Compound & Space group & Case & Method & Result & experimental value \\
\hline
Mg4AlNbO8 & I-4, no. 82 & - & DFT (PBE) & lattice constant a 7.210 Å; lattice constant c 6.943 Å; density 3.175 g/cm³; mean distance to the nearest neighbour 1.863 Å; shortest distance from Nb to its first shell of neighbours 1.861 Å; longest distance from Nb to its first shell of neighbours 1.861 Å & - \\
Mg2Ni3P & R-3m & +1.5% uniaxial strain along [0001] & DFT (PBE) & lattice constant a 4.970 Å; lattice constant c 11.01 Å; density 5.406 g/cm³; mean distance to the nearest neighbour 2.453 Å; shortest distance from P to its first shell of neighbours 2.330 Å; longest distance from P to its first shell of neighbours 2.330 Å & unstrained Mg2Ni3P (R-3m): a = 4.971, c = 10.961 Å (X-ray diffraction) \\
BaHfSi3O9 & P-6c2 & - & r2SCAN meta-GGA & lattice constant a 6.763 Å; lattice constant c 10.01 Å; density 4.556 g/cm³; mean distance to the nearest neighbour 1.733 Å & a = 6.773, c = 10.005 Å (diffraction) \\
MnFePtNi9 & P4mm & -2% biaxial strain in the (110) plane & DFT (PBE) & lattice constant a 3.585 Å; lattice constant c 10.56 Å; density 10.21 g/cm³; mean distance to the nearest neighbour 2.477 Å; shortest distance from Fe to its first shell of neighbours 2.463 Å; longest distance from Fe to its first shell of neighbours 2.580 Å & - \\
PtGeSeTe & P4/mmm, no. 123 & - & r2SCAN meta-GGA & lattice constant a 3.905 Å; lattice constant c 5.591 Å; density 9.236 g/cm³; mean distance to the nearest neighbour 2.761 Å & - \\
Pb3S2Se & I4/mmm, no. 139 & biaxially strained by +2.4% in the (001) plane & DFT (PBE) & lattice constant a 4.404 Å; lattice constant c 18.12 Å; density 7.224 g/cm³; mean distance to the nearest neighbour 2.986 Å; shortest distance from Se to its first shell of neighbours 3.085 Å; longest distance from Se to its first shell of neighbours 3.114 Å & - \\
TaWS4 & - & nanosheet & DFT (PBEsol) & lattice constant a 3.232 Å; lattice constant b 5.614 Å; mean distance to the nearest neighbour 2.416 Å; height between the outermost atoms 3.127 Å; shortest distance from W to its first shell of neighbours 2.409 Å; longest distance from W to its first shell of neighbours 2.414 Å & - \\
ZrTaNb2N4 & Pmm2 & -2% biaxial strain in the (001) plane & r2SCAN meta-GGA & lattice constant a 2.952 Å; lattice constant b 5.459 Å; lattice constant c 5.296 Å; density 10.00 g/cm³; mean distance to the nearest neighbour 2.187 Å; shortest distance from Ta to its first shell of neighbours 2.197 Å & - \\